Task: estimate the DFT (PBE) result for silver antimony sulfide (R3m, no. 160).
Answer: volume 24 Å³ per atom
When AgSbS2 (C2/c) is measured, the volume is 23.17 Å³/atom (diffraction).

Task: estimate the r2SCAN meta-GGA result for HfZr (R-3m, no. 166).
Answer: volume 23 Å³ per atom

Task: estimate the PET-MAD-S 1.6 (machine-learned potential) result for phosgenite-type Pb2CO3Br2 (at 7.5 GPa).
Answer: volume 18 Å³ per atom
Experiment gives Pb2CO3Br2 (P4/mbm) at ambient pressure a volume of 19.67 Å³/atom (diffraction).

Q: What does DFT (PBEsol) give for Ni (Fm-3m)?
A: The volume is 10 Å³ per atom.
In experiments on Ni (Fm-3m), the volume is 10.94 Å³/atom (diffraction).

Task: estimate the DFT (PBE) result for MnCrGa2 (Fm-3m).
Answer: volume 13 Å³ per atom

Task: estimate the PET-OMat-S (machine-learned potential) result for Al2B2N3P (P3m1, no. 156).
Answer: volume 10 Å³ per atom

Task: estimate the DFT (PBE) result for LaSbTe (P4/nmm).
Answer: volume 31 Å³ per atom

Task: estimate the DFT-LDA result for anatase HfO2 (I41/amd).
Answer: volume 14 Å³ per atom
As measured, HfO2 (P21/c) has a volume of 11.53 Å³/atom (diffraction).

Q: What does GFN1-xTB (tight binding) give for Al4PAs3 (P-43m, no. 215) (+1% uniaxial strain along [001])?
A: The volume is 22 Å³ per atom.

Task: estimate the MACE-MPA-0 (machine-learned potential) result for CuAu-ordered Ga2AsSb (+4.5% uniaxial strain along [001]).
Answer: volume 27 Å³ per atom

Q: What does DFT (PBEsol) give for WFe (Cmmm) (-2% uniaxial strain along [001])?
A: The volume is 13 Å³ per atom.

Task: estimate the PET-OMat-S (machine-learned potential) result for GeAs2S2Te2 (Cm, no. 8).
Answer: volume 29 Å³ per atom

Q: What does PET-MAD-S 1.6 (machine-learned potential) give for GaAl3As4 (Amm2, no. 38)?
A: The volume is 23 Å³ per atom.

Task: estimate the DFT (PBE) result for B1 hafnium mononitride (remark: doubtful).
Answer: volume 12 Å³ per atom
Experiment gives it a volume of 11.53 Å³/atom (diffraction).

Task: estimate the MACE-MPA-0+D3(BJ) (machine-learned potential) result for CdZnSeTe (R3m, no. 160).
Answer: volume 29 Å³ per atom

Q: What does DFT (PBEsol) give for Ru3Cu (Pmm2, no. 25)?
A: The volume is 13 Å³ per atom.

Q: What does PET-OMat-S (machine-learned potential) give for MnFePt6 (P4/mmm, no. 123) (+1% uniaxial strain along [110])?
A: The volume is 15 Å³ per atom.

Q: What does DFT (PBE) give for tungsten diphosphide (C2/m, no. 12) (-1% biaxial strain in the (001) plane)?
A: The volume is 15 Å³ per atom.
Experiment gives unstrained WP2 (C2/m) a volume of 14.60 Å³/atom (diffraction).

Q: What does AM05 give for VO2 (Fm-3m)?
A: The volume is 9 Å³ per atom.
In experiments on VO2 (P21/c), the volume is 9.79 Å³/atom (diffraction).

Q: What does DFT-LDA give for TaVCN (P4/mmm, no. 123)?
A: The volume is 10 Å³ per atom.

Q: What does MACE-MPA-0 (machine-learned potential) give for Mo2Ni (P-3m1, no. 164)?
A: The volume is 14 Å³ per atom.

Q: What does PET-MAD-S 1.6 (machine-learned potential) give for ZrTiO4 (Pmmm) (-1% uniaxial strain along [001])?
A: The volume is 12 Å³ per atom.

Q: What does DFT (PBEsol) give for TaRuN2 (P-6m2, no. 187)?
A: The volume is 10 Å³ per atom.

Task: estimate the RPBE result for Mo2IrCu (Pmm2) (at 8 GPa).
Answer: volume 14 Å³ per atom

Task: estimate the GFN1-xTB (tight binding) result for B20 cobalt monosilicide (P213, no. 198) (at 4 GPa).
Answer: volume 11 Å³ per atom

Task: estimate the DFT-LDA result for In4GaAlN6 (Cm, no. 8).
Answer: volume 14 Å³ per atom

Q: What does DFT (PBEsol) give for spinel silicon nitride (+2.4% biaxial strain in the (001) plane)?
A: The volume is 9 Å³ per atom.
Measurements on unstrained Si3N4 (P63/m) find a volume of 10.39 Å³/atom (150 K, diffraction).

Q: What does DFT (PBEsol) give for HfZrSe4 (I41/a, no. 88)?
A: The volume is 23 Å³ per atom.

Task: estimate the DFT (PBE) result for LiAg (R-3m, no. 166) (remark: doubtful).
Answer: volume 17 Å³ per atom
As measured, LiAg (Pm-3m) has a volume of 15.90 Å³/atom (diffraction).

Task: estimate the PET-OMAD-S+D3(BJ) (machine-learned potential) result for SnCdO2 (P4mm).
Answer: volume 15 Å³ per atom

Task: estimate the DFT (PBEsol) result for Ba2F2ClI (P4mm, no. 99).
Answer: volume 26 Å³ per atom

Task: estimate the CHGNet 0.3.0 (machine-learned potential) result for cubic BaZrO3 (Pm-3m) (+0.8% biaxial strain in the (110) plane).
Answer: volume 16 Å³ per atom
In experiments on unstrained BaZrO3 (Pm-3m), the volume is 14.73 Å³/atom (diffraction).